Simulation summary

VAu2 in Cmcm, no. 63; WC; magnetization M 0.00 Bohr magnetons per atom
Ba2LaRuO6 in R-3, no. 148, ε = +2% along [11-20], all other strain components zero; PBEsol (remark: not the ground state); magnetization M 0.30 Bohr magnetons per atom
L12-ordered CoPt3, [110], [001] shear strain component = +3.6%; LDA; magnetization M 0.63 Bohr magnetons per atom [experiment: unstrained Co0.25Pt0.75 (Pm-3m): saturation moment per atom = 0.7 μB]
Mn3Co4Ge2 in P-3m1, no. 164; HSE06; magnetization M 1.93 Bohr magnetons per atom
Co7In in Fm-3m, on the lattice of Rh7In; PBEsol+SOC; magnetization M 1.46 Bohr magnetons per atom
Ca2VO4 in I4/mmm, no. 139, at the lattice parameters of Sr2VO4; TM; magnetization M 0.14 Bohr magnetons per atom
VCl3 in R-3c, no. 167; LDA; magnetization M 0.50 Bohr magnetons per atom
VAu5 in P2/m, no. 10; LDA (VWN); magnetization M 0.00 Bohr magnetons per atom
W2Ti3C5 in P-6m2, no. 187; LDA; magnetization M 0.00 Bohr magnetons per atom
CrC in Fm-3m, -0.8% biaxial strain in the (110) plane; LDA; magnetization M 0.00 Bohr magnetons per atom
CoAg7 in Fmmm, no. 69; PBEsol; magnetization M 0.00 Bohr magnetons per atom
Ba2Cu2CoO2S2 in I4/mmm, no. 139, at a pressure of 9 GPa; PBEsol; magnetization M 0.19 Bohr magnetons per atom